Crystal; Space group; System; Functional; Remark; Result; expt.
WZrSe₄; P3m1; -; rev-vdW-DF2; -; energy of formation -0.75 eV per atom; -
SrHfMn₂Ga₁₀; Pmmm; -; MACE-MPA-0 (machine-learned potential); -; energy of formation -0.24 eV per atom; -
Ga₃BIn; Pm3̄m; -; GGA-PBE; -; density of states within about 0.2 eV of the Fermi level 0.486 states/eV per atom; -
Sr2HfZrO6; P4/mcc; -; GGA-PBEsol; -; energy of formation -3.46 eV per atom; -
Li2TaNbO6; R-3; -; HSE06@PBE; -; theoretical band gap 4.84 eV; -
ordered Hf₀.₅Zr₀.₅O₂; P4̄m2; -; r²SCAN; -; lowest optical phonon at the zone centre (negative if imaginary) 81.99 cm⁻¹; -
CuGaOTe; P3m1; under 3 GPa; GGA-PBEsol; -; volume 17.4 Å³ per atom; -
FePtPdNi; Pmmm; uniaxial strain ∥ [010]: +1%; WC; -; "density of states within about 0.2 eV of the Fermi level 0.865 states/eV per atom; mean Fermi velocity 3.147 10⁵ m/s; spin polarisation near the Fermi level -53.16 %; largest spin moment on one atom 3.151 μB"; -
Pb₂GeSe₃; P3̄m1; applied [0001]–[11̄00] shear of +2.4%; GGA-PBE; -; theoretical band gap 0.16 eV; -
LiAuTe; Fddd; -; PBE+D3(BJ); -; hole mass (harmonic mean over directions) 0.511 m_e; -
In₃Se₂S; -; two-dimensional (2D) nanosheet; GGA-PBEsol; -; electron affinity 4.65 eV; -
Zr4Ge3Sn; P3m1; -; GGA-PBEsol; -; density of states within about 0.2 eV of the Fermi level 0.622 states/eV per atom; -
ordered ZnSe₀.₅Te₀.₅; P3m1; applied [112̄0]–[11̄00] shear of +1.5%; PET-OMAD-S (machine-learned potential); without LO-TO splitting; top optical phonon 210 cm⁻¹; -
Ta3NbIr8; P3m1; -; PET-OMat-S (machine-learned potential); -; lowest optical phonon at the zone centre (negative if imaginary) -87.69 cm⁻¹; -
MgZn2O3; C2/m; -0.8% uniaxial strain along [100]; GGA-PBEsol; doubtful; hole mass (harmonic mean over directions) 1.236 m_e; -
ordered In₀.₃₇₅Al₀.₆₂₅Sb; Cm; under biaxial strain of +3% in the (010) plane; r²SCAN; -; theoretical band gap 0.68 eV; -
As₄P₃Cl₃; Pc; -; PBE+D3(BJ); without LO-TO splitting; top optical phonon 445 cm⁻¹; -
NaV2O5; Cmcm; -; r2SCAN0; -; theoretical band gap 1.91 eV; NaV2O5 (Pmmn): optical gap 0.9 eV (single crystal, 300 K, ellipsometry)
lautite (CuAsS); -; under biaxial strain of +2% in the (001) plane; revTPSS; -; density of states within about 0.4 eV of the Fermi level 0.112 states/eV per atom; -
α-gallium nitride; -; -; SevenNet-l3i5 (machine-learned potential); -; "shear modulus (Hill average) 94.85 GPa; Young's modulus (Hill average) 241.0 GPa; elastic constant C11 313.9 GPa; elastic constant C12 129.0 GPa; elastic constant C13 86.71 GPa; elastic constant C33 343.3 GPa"; shear modulus 123 GPa (isotropic average of measured elastic constants), Young's modulus 305 GPa (hexagonal, Voigt average of measured single-crystal stiffnesses), C11 373 GPa (wurtzite, 300 K), C12 145 GPa (298 K), C13 106 GPa (wurtzite), C33 398 GPa (wurtzite)
Nb₂WMoS₈; Pmm2; under biaxial strain of -2% in the (010) plane; PBE+D3(BJ); -; "density of states within about 0.4 eV of the Fermi level 0.449 states/eV per atom; energy relative to the unstrained cell 12.00 meV/atom; mean in-plane stress, positive in tension -5.350 GPa"; -
TaReS₂Se₂; P3m1; -; vdW-DF-C09; -; net moment 0.02 μB per atom; -
BaTiS3; R3m; -; GGA-PBEsol; -; lowest optical phonon at the zone centre (negative if imaginary) 77.36 cm⁻¹; -
IrCo₃; P6̄m2; under biaxial strain of +1% in the (0001) plane; LDA; -; net moment 1.14 μB per atom; -
ordered In₀.₅Al₀.₅N; I4̄2d; -; MACE-MPA-0 (machine-learned potential); -; volume 12.9 Å³ per atom; -
Zr2Nb6C3N5; P3m1; -; GGA-PBE; -; theoretical band gap 0.00 eV; -
NiPt; R3̄m; uniaxial strain ∥ [0001]: -1.2%; GGA-PBEsol; -; volume 12.9 Å³ per atom; -
SrNbSbS₆; P312; uniaxial strain ∥ [0001]: -3%; r2SCAN+rVV10+SOC; doubtful; density of states within about 0.2 eV of the Fermi level 0.066 states/eV per atom; -
Ga3AlN3As; P3m1; -; PET-MAD-S 1.6 (machine-learned potential); -; energy of formation -0.45 eV per atom; -
SrPb; Cmcm; -; r²SCAN; -; "lattice constant a 5.115 Å; lattice constant b 12.22 Å; lattice constant c 4.680 Å; density 6.693 g/cm³; mean distance to the nearest neighbour 3.291 Å"; a = 5.018, b = 12.23, c = 4.648 Å (diffraction, on the paper's own axes)
CuZr; Cm; under biaxial strain of +1% in the (001) plane; EAM (force field); doubtful: it relaxed to a cell whose proportions differ from the given one's by over 8%; volume 18.3 Å³ per atom; -
BaCaTi2O6; P4mm; +3% biaxial strain in the (001) plane; rigid-ion Morse (force field); doubtful; volume 12.5 Å³ per atom; -